Simulation summary

We ran r2SCAN+U on orthorhombic CoMnFeO4 in Imma, no. 74 and found that its calculated minimum direct band gap is 0.66 eV.
We ran r2SCAN meta-GGA on orthorhombic Ni2BeGe2 in Pnma, no. 62 and found that its ρ is 7.53 g/cm^3, its signed distance to the hull of all other phases (positive above) is 126 meV per atom, its E_coh is 4.34 eV per atom and its density of states at the Fermi level is 0.32 per eV per atom.
We ran DD-r2SCANH with spin-orbit coupling on tetragonal silver orthosilicate in P42/n, no. 86 and found that its calculated band gap is 2.32 eV.
We ran r2SCAN meta-GGA on lanarkite-type lead oxymolybdate and found that its formation energy is -1.80 eV per atom. Measurements on it find a formation enthalpy of -1274 kJ/mol (298.15 K, solution calorimetry).
We ran r2SCAN meta-GGA on hexagonal Co5Pt in P-62m, no. 189 and found that its maximum on-site magnetic moment is 1.99 μB, its saturation magnetization is 1.60 T, its absolute spin polarisation at the Fermi level is 68 % and its magnetic energy difference ΔE = E_other − EFM (lowest-energy other order) is 165 meV per magnetic atom.
When vacancy-ordered double perovskite cesium hexabromozirconate in Fm-3m, no. 225 is calculated with HSE06 hybrid DFT, the calculated band gap is 3.86 eV. In experiments on Cs2ZrBr6 (Fm-3m), the optical gap is 3.76 eV (nanostructure, UV-visible absorption onset).
When Ga2(BO3)F3 in P321 is calculated with HSE06 hybrid DFT, the calculated band gap is 6.32 eV.
We ran r2SCAN meta-GGA on IrInSn in F-43m and found that its magnetization M is 0.00 μB/atom.
We ran DFT (PBE) on trigonal CsSrVO4 in P3, no. 143 and found that its calculated band gap is 3.58 eV.
When rhombohedral Li4BiS2Br3 in R-3m, no. 166 is calculated with r2SCAN+D4, the magnetization M is 0.00 μB/atom.
When monoclinic RbMn3O6 in C2/m, no. 12 is calculated with r2SCAN meta-GGA, the atomic volume is 12.2 A^3/atom.
We ran r2SCAN+rVV10 on orthorhombic iron diiodide in Ibam, no. 72 and found that its ρ is 4.80 g/cm^3 and its E_coh is 2.96 eV per atom. When FeI2 (P-3m1) is measured, the density is 5.315 g/cm³ and the cohesive energy is 2.47 eV per atom (heats of formation).